Calculated properties

crystal; space group; case; theory; remark; result; expt.
Ta2Nb2CN; P3m1; -2% biaxial strain in the (11-20) plane; r2SCAN; -; (112̄0) out-of-plane strain 1.470 %; -
Pd3Si2; R-3m; -2.4% biaxial strain in the (0001) plane; r2SCAN; -; (0001) out-of-plane strain 1.699 %; -
CNTaV; P31m; -; PET-OMat-S (machine-learned potential); -; ΔHf -0.62 eV atom⁻¹; -
Cd₄S₂SeTe; R3m; under uniaxial strain of +1.5% in the [11̄00] direction; r2SCAN; -; average lateral strain -0.523 %; -
BGa₄NP₄; Cm; -; HSE06; -; volume per atom 16.4 Å3/atom; -
Al₂K₂SSe₃; P1; -; HSE06; doubtful: it includes the strain energy of another functional's geometry; ΔH_mix relative to KAlS₂ (C2) and KAlSe₂ (C2) 4.203 meV/atom; -
In₆Ir; P4/mmm; (001) in-plane biaxial strain of -2%; r2SCAN+D3(BJ); -; calculated electronic band gap 0.00 eV; -
In₂LuN₅Sc₂; Imm2; -; PET-OMat-S (machine-learned potential); -; "lowest optical phonon frequency at Γ (imaginary shown as negative) 90.94 cm-1; κl,avg (300 K) 7.240 W/m-K; isotopically pure lattice thermal conductivity κ_pure at 300 K, averaged over x, y and z 7.243 W/m-K"; -
NbNi₂TiZn₂; P3̄m1; -; SevenNet-0 (machine-learned potential); -; "elastic modulus C44 27.91 GPa; Poisson's ratio (Voigt–Reuss–Hill average) 0.394; aggregate compressional wave velocity VP 5.149 km/s; transverse wave speed cT in a polycrystalline solid 2.156 km/s; Debye temperature from elastic constants 301.9 K"; -
L12 Al₃Ta; -; -; PET-OMAD-S (machine-learned potential); -; volume per atom 15.6 Å3/atom; Al3Ta (I4/mmm): volume = 15.75 Å³/atom (293 K, diffraction)
GeMoSi₃W; Cm; -; LDA; doubtful: it includes the strain energy of another functional's geometry; ΔHf -0.40 eV atom⁻¹; -
Bi₂HfMgO₆; R3; applied [112̄0]–[0001] shear of +1.5%; PBEsol; -; "strain-induced change in total energy 0.428 meV/atom; τ 0.682 GPa"; -
GeSi₃; C2/m; -; PBEsol; -; d_avg (Ge site to first-shell neighbours) 2.380 angstrom; -
Li2PdF3Br; Amm2; -; HSE06; doubtful: it includes the strain energy of another functional's geometry; ΔHf -1.85 eV atom⁻¹; -
Mg3Cd3HfO8; C2/m; -; PBEsol; doubtful; reciprocal of the direction-averaged inverse hole effective mass 0.742 m_e; -
BNi₂; I4/mcm; at 4.5 gigapascals; PET-MAD-S 1.6 (machine-learned potential); -; lowest optical phonon frequency at Γ (imaginary shown as negative) 138.5 cm-1; -
Ag3Te2; P-3m1; -; PBEsol+D3(BJ); -; DOS near EF (about ±0.2 eV) 0.352 states/eV per atom; -
S₃Se₃Sn₂Zr; P3m1; under uniaxial strain of +0.75% in the [112̄0] direction; LDA; -; "strain-induced change in total energy 0.423 meV/atom; uniaxial stress (+ tensile, − compressive) 0.823 GPa"; -
Ba₃Ga₄Si₄Sr; P6̄m2; under uniaxial strain of -1.5% in the [0001] direction; MS-PBEl; -; "DOS near EF (about ±0.4 eV) 0.430 states/eV per atom; strain-induced change in total energy 1.590 meV/atom; uniaxial stress (+ tensile, − compressive) -1.205 GPa"; -
Ga₂STe; P6₃mc; at 4 gigapascals; vdW-DF3-opt1; -; lowest optical phonon frequency at Γ (imaginary shown as negative) 28.89 cm-1; -
CaGe₂PdRu; I4̄m2; -; PET-OMat-S (machine-learned potential); -; "Hill shear modulus 49.21 GPa; Hill-averaged Young's modulus 126.5 GPa; elastic modulus C11 163.9 GPa; elastic modulus C12 70.11 GPa; elastic modulus C13 67.21 GPa; elastic modulus C33 146.5 GPa"; -
HgMgO₂; R3̄m; under uniaxial strain of -1.2% in the [0001] direction; rev-vdW-DF2; -; "strain-induced change in total energy 2.368 meV/atom; uniaxial stress (+ tensile, − compressive) -4.506 GPa"; -
TaPt2SSe5; P3m1; at 2 GPa; r2SCAN+D3(BJ); -; "unit-cell parameter a 3.603 angstrom; c 16.29 angstrom; ρ 9.051 g cm⁻³; mean distance to the closest neighbouring atom 2.505 angstrom; d_min(S–first shell) 2.403 angstrom; d_max from S to its first coordination shell 2.403 angstrom"; -
Zr2Cu2Ag2InAl; P-4m2; on the lattice of Zr2Pd2Ag2InAl; HSE12s+SOC; -; calculated electronic band gap 0.00 eV; -
Al₄As₂InSb₃; Cm; -; PET-OMat-S (machine-learned potential); -; ΔHf -0.23 eV atom⁻¹; -
Cu₂In₂Sr; I4/mmm; -; HSE06; -; volume per atom 22.7 Å3/atom; -
InV₂; I4/mmm; under biaxial strain of -3% in the (001) plane, other dimensions fixed; HSE06; -; lowest optical phonon frequency at Γ (imaginary shown as negative) 179.7 cm-1; -
I₆InLaRb₂; R3; at 1 gigapascals; HISS+SOC; -; calculated electronic band gap 3.27 eV; -
MgSSe₄Zn₄; R3m; -; r2SCAN; -; "ρ 4.627 g cm⁻³; mean distance to the closest neighbouring atom 2.428 angstrom; unit-cell parameter a 4.001 angstrom; c 49.23 angstrom; mean distance between the magnesium site and the 4 closest atoms 2.525 angstrom"; -
Cd₃Se₂Te; P3m1; (0001) in-plane biaxial strain of +3%; SevenNet-0 (machine-learned potential); -; volume per atom 33.0 Å3/atom; -
Hf₂PdSb₃; P4̄m2; -; r2SCAN; -; "DOS near EF (about ±0.2 eV) 0.480 states/eV per atom; intraband plasma frequency ωp (isotropic average) 3.959 eV; ħω_p,ab 4.731 eV; mean ρ0 × λ over crystal directions 20.40 10⁻¹⁶ Ω m²; (ρλ)_ab 14.93 10⁻¹⁶ Ω m²"; -
Zr3RuAl3Sn2; P-62m; -; MACE-MPA-0 (machine-learned potential); -; "elastic modulus C44 66.76 GPa; Poisson's ratio (Voigt–Reuss–Hill average) 0.323; aggregate compressional wave velocity VP 4.784 km/s; transverse wave speed cT in a polycrystalline solid 2.449 km/s; Debye temperature from elastic constants 302.8 K"; -